DFT results

Compound; Symmetry; System; lab value; Method; Remark; Result
GdNbO4; C2/c; Cu substituting for Nb, 25% Cu; undoped GdNbO4 (monoclinic fergusonite, C2/c): band gap = 4.93 eV (powder, UV-vis diffuse reflectance); DD-PBE0; -; "theoretical largest spacing between adjacent energy levels near the Fermi level 2.494 eV; theoretical energy gap between occupied and unoccupied states 1.781 eV; total spin moment ms of the cell 26 μB; maximum local spin moment 6.926 μB"
tetragonal Al5Ni2Pt2Rh(110); #123; thickness t = 6.2 Å; -; r²SCAN+rVV10; -; E_surf 1.8 J/m^2
monoclinic CdTlRbSe2; #12; -; -; r²SCAN+D4; -; "theoretical largest spacing between adjacent energy levels near the Fermi level 1.681 eV; theoretical energy gap between occupied and unoccupied states 1.681 eV"
Zr3NbBi; -; (001) film, about 11 Å thick (on the ordered crystal's own axes), with Sb for the outermost Bi; -; PBEsol; -; "nearest-neighbor distance averaged over all atoms 2.924 angstrom; vertical height h between the lowest and highest atoms 8.910 angstrom; shortest interatomic distance between a substituted site and the remainder of the film 2.944 angstrom"
Mn5FeNi4; P4/m; neutral Fe-on-Mn antisite (8-fold site), 30-atom cell; -; HSE06; -; "total spin moment ms of the cell 77.98 μB; maximum local spin moment 3.974 μB"
HfNbNiSi2; C2/m; -; -; N12; -; theoretical E_gap 0.0 eV
monoclinic AlCaLiN2; #14; Bi_Ca center, 1-in-8 replacement; -; optPBE-vdW; -; "theoretical largest spacing between adjacent energy levels near the Fermi level 1.595 eV; theoretical energy gap between occupied and unoccupied states 0.288 eV"
trigonal NbZrTe4; #164; Ta_Nb center, 1-in-4 replacement; -; r²SCAN+rVV10; -; density of states within about 0.4 eV of the Fermi energy 0.458 states/eV per atom
monoclinic AlGa4N3P2(100); #5; thickness t = 3.8 Å; -; vdW-DF3-opt2; -; EA 4.8 eV
Ga5Al2P5As2; Cm; neutral Ga vacancy (site 5 of 5), 28-atom cell; -; r2SCAN; -; "mean outward NN displacement Δr around the defect -0.048 angstrom; maximum host-atom displacement Δr_max 0.131 angstrom"
tetragonal IrFeO4; #109; neutral V_O center (next to 1 Fe and 2 Ir), 24-atom supercell; -; r2SCAN; -; "density of states within about 0.4 eV of the Fermi energy 0.393 states/eV per atom; spin polarization near EF 8.19 %; total spin moment ms of the cell 0.242 μB; maximum local spin moment 3.545 μB"
rhombohedral CuAg8; #148; -; -; r²SCAN+SOC; doubtful: it includes the strain energy of another functional's geometry; heat of formation 0.0 eV per atom